ZnY3C [Pm-3m] by HISS → calculated band gap 0.00 eV
trigonal RhCdTlCl6 [P312, #149], under biaxial strain of -0.5% in the (10-10) plane by HISS+SOC → calculated band gap 3.84 eV
Hf4LiCu [Cmmm] by SCAN+rVV10 → calculated band gap 0.00 eV
tetragonal RuSrBa2O6 [I4/m, #87] by HSE06 (remark: not the ground state; doubtful) → calculated band gap 0.69 eV
monoclinic ZrMg2SO3 [Cm, #8] by r²SCAN → calculated band gap 2.26 eV
trigonal TiMg2O4 [P-3m1, #164], +4.5% [1-100]/[0001] shear strain by r²SCAN → calculated band gap 4.87 eV
cubic Ba3GeO5 [P-43m, #215] by DD-RSH-CAM → calculated band gap 5.38 eV
orthorhombic ordered Ag5Si0.5Ge0.5 [Imm2, #44] by HSE12 → calculated band gap 0.00 eV
trigonal WZrS3Te [P3m1, #156] by rVV10 → calculated band gap 0.00 eV
orthorhombic NiV5 [Cmmm, #65], at a pressure of 6 GPa by HSE06 → calculated band gap 0.00 eV
Zn2SnSiSb3P [P1] by HSE06 → calculated band gap 0.89 eV
orthorhombic Bi2CaBaO4I2 [Amm2, #38], under biaxial strain of +2% in the (001) plane by HSE06 → calculated band gap 3.76 eV
tetragonal ordered AlP0.5Sb0.5 [I-42d, #122] by MS2 → calculated band gap 1.55 eV
trigonal Zn2BaN2 [P-3m1, #164] by PBEsol → calculated band gap 0.83 eV
wolframite-type TaGaO4, under biaxial strain of -2.4% in the (001) plane by TASK → calculated band gap 4.77 eV [experiment: unstrained TaGaO4 (P2/c): band gap = 4.61 eV (powder, diffuse reflectance)]
orthorhombic ordered Zr0.5Ti1.5Pd [Amm2, #38] by PBEsol → calculated band gap 0.00 eV